DFT results

Crystal; Symmetry; Functional; V/N [Å³ per atom]; expt.
AcCu2Al5; Immm; r²SCAN; 18; -
Cr2O3; R-3c, #167; r²SCAN; 10; volume 9.64 Å³/atom (diffraction)
CsCl-type TcTi; -; r²SCAN; 15; volume 15.04 Å³/atom (diffraction)
PdSe2O5; C2/c, #15; r2SCAN+rVV10; 14; volume 14.49 Å³/atom (193 K, diffraction)
chalcopyrite BeSiAs2; I-42d, #122; r2SCAN+rVV10; 19; -
Ga4Co3Li; Pmmm, #47; r²SCAN; 12; -
Nb2LaRbO7; P4/mmm, #123; r²SCAN; 15; -
Sn2Zn2As3N; C2, #5; r²SCAN; 22; -
Rh3Pt; I4/mmm; r²SCAN; 14; -
GaTi4C3 MAX phase; -; r²SCAN; 12; -
Ti6N; P-31m, #162; r²SCAN; 15; -
Zr5VC3; C2/m; r²SCAN; 16; -